Calculated properties

At the r²SCAN+U+rVV10 level, W2HI5 (Amm2) shows a formation enthalpy of -0.07 eV atom⁻¹.
According to r2SCAN meta-GGA, trititanium aluminide (#194) has a formation enthalpy of -0.30 eV atom⁻¹. Measurements on Ti3Al (P63/mmc) find a formation enthalpy of -23.5 kcal/mol (298 K).
At the r²SCAN+rVV10 level, beta-KBiP2Se6 shows a formation enthalpy of -0.49 eV atom⁻¹.
According to HSE06 hybrid DFT, CaGeO3 (Cmcm) has a formation enthalpy of -2.33 eV atom⁻¹. When CaGeO3 (P-1) is measured, the formation enthalpy is -1280 kJ/mol (298 K, thermochemical tables).